1. orthorhombic copper sulphate (space group Pnma): BLYP V/N 12.8 Å^3/atom [expt.: volume = 11.30 Å³/atom (diffraction)]